Computed values

r2SCAN run on Mg3Mn2N10Ti5 (Cm) finished: highest magnetic moment on any atom = 3.56 μB, saturation magnetization = 0.00 T, magnitude of the spin polarization at the Fermi level = 0.00 %, energetic preference for ferromagnetism over the lowest-lying alternative ordering = -8 meV per magnetic atom
r2SCAN run on LaRu (Cmcm), (010) slab (remark: on (010), C next to La, H to La and Ru) finished: energy barrier for dissociating gaseous CH4 on the surface (r²SCAN) = 0.58 eV, CH4 dissociation barrier relative to the adsorbed molecule at the r2SCAN level = 0.69 eV, energy of the CH4 dissociation transition state with the r2SCAN functional = 0.58 eV
r2SCAN+rVV10 run on S2Sc5Se6 (P2_1) (remark: the magnetic order is undecided) finished: highest magnetic moment on any atom = 0.15 μB, saturation magnetization = 0.00 T, magnitude of the spin polarization at the Fermi level = 2 %, energetic preference for ferromagnetism over the lowest-lying alternative ordering = 0.0 meV per magnetic atom
r2SCAN run on inverse spinel CuGa2O4 (Imma), (100) slab finished: surface energy per unit area = 1.12 J/m^2
r2SCAN run on LaNiSi (I4_1md) finished: D_calc = 6.11 g cm⁻³, energy above the lowest-energy combination of other phases = 26 meV/atom, energy of cohesion = 5.15 eV per atom, density of states at the Fermi level = 0.80 per eV per atom
PBEsol run on Hf2N3Sr (P-3m1) finished: formation energy = -1.66 eV per atom
HSE06+D3 run on I3InPb (R-3) finished: net magnetic moment μ = 0.00 Bohr magnetons per atom
r2SCAN+rVV10 run on HoLi2Te4Y (P2/m), (31-1) slab finished: surface energy per unit area = 0.46 J/m^2
r2SCAN run on tetragonal GeO2 (remark: without LO-TO splitting) finished: highest optical phonon frequency at Γ = 849 cm-1 [experimental value: highest zone-centre phonon = 870 cm⁻¹ (rutile, single crystal, nonpolarized backscattering Raman)]
r2SCAN run on AlScZr2 (I4/mmm) finished: formation energy = -0.26 eV per atom
an optimally tuned hybrid with spin-orbit coupling run on OSeZn2 (I-42d) finished: calculated bandgap energy = 2.43 eV
r2SCAN+rVV10 run on orthorhombic Ag3Sn finished: formation energy = 0.00 eV per atom [experimental value: formation enthalpy = -18.76 kJ/mol (298.15 K, solid-state EMF at 327-427 K)]
a fit to the RPA's screening (on r2SCAN's bands) run on SrAl2ThO6 (Cmcm) finished: reciprocal screening length = 1.48 Å⁻¹
r2SCAN run on Al2Cd2Hf8N5 (R3m) finished: formation energy = -1.22 eV per atom
r2SCAN run on Ca2InIr2 (Immm) finished: formation energy = -0.55 eV per atom
r2SCAN run on Li4BaCa2Si2N6 (C2/m) finished: volume = 11.8 Å3/atom
r2SCAN run on LaTaO4 (P21), (100) surface finished: surface energy per unit area = 0.82 J/m^2
RPBE run on CeNi4Si (Cmmm), (010) slab (remark: on the CeSi side of (010), nearest to Si) finished: activation barrier Ea for dissociating gaseous N2 on the surface, calculated with the RPBE functional = 0.47 eV, ΔE‡(N2* dissociation, RPBE) = 0.58 eV, N2 dissociation TS energy (RPBE) = 0.47 eV, final-state energy EFS for N2 dissociation (adjacent fragments, RPBE) = -1.36 eV
r2SCANh run on CeAl2N3 (Cmc21) finished: formation energy = -1.62 eV per atom
r2SCAN run on Bi14O24Ru (I-4) (remark: the magnetic order is undecided) finished: net magnetic moment μ = 0.05 Bohr magnetons per atom
SCAN run on GeO6Pb2 (Pbcn) finished: D_calc = 8.72 g cm⁻³, density of states at the Fermi level = 0.01 per eV per atom
r2SCAN+U+rVV10 run on Cs2O10Sc2Ti3 (C2/c) finished: modulus of rigidity = 47 GPa, E-modulus = 118 GPa
r2SCAN run on SrLa2Al2TiO9 (P63/mmc) finished: formation energy = -3.51 eV per atom
r2SCAN run on CaZr35 (P6/mmm) finished: calculated bandgap energy = 0.00 eV
r2SCAN run on NaSc4Si3TeY3 (P4/nmm) finished: modulus of rigidity = 40 GPa, E-modulus = 98 GPa
r2SCAN+U run on AlO4V2 (Pmma) (remark: the magnetic order is undecided) finished: highest magnetic moment on any atom = 1.90 μB, saturation magnetization = 0.00 T, magnitude of the spin polarization at the Fermi level = 0.00 %, energetic preference for ferromagnetism over the lowest-lying alternative ordering = -68 meV per magnetic atom
r2SCAN run on GeLa2Te (R-3m) finished: area-weighted mean surface energy from the Wulff construction = 0.58 J/m^2, dominant facet family's share of the equilibrium crystal shape (ECS) area = 98 %, flatness of the equilibrium crystal shape = 1, elongation ratio of the Wulff shape = 1.01, particle sphericity from the Wulff construction = 0.81, energy of formation of a 5 nm nanocrystal = -1.323 eV per atom
derived from HSE06, and from the study of self-trapping (r2SCAN, with the carrier's self-interaction removed) run on AsBCsNbO6 (Pna2_1) finished: calculated band gap minus the self-trapped hole level depth = 2.26 eV
HSE06 run on BeCd2MgS4 (Pmn2_1) finished: formation energy = -1.05 eV per atom
HSE06 run on SbScSe4Tl2 (R-3m) finished: calculated min. direct gap = 0.65 eV
r2SCAN run on Ag5O12Ta4 (F-43m) finished: net magnetic moment μ = 0.00 Bohr magnetons per atom
r2SCAN run on Al3FeNb2 (R-3m) finished: volume = 15.1 Å3/atom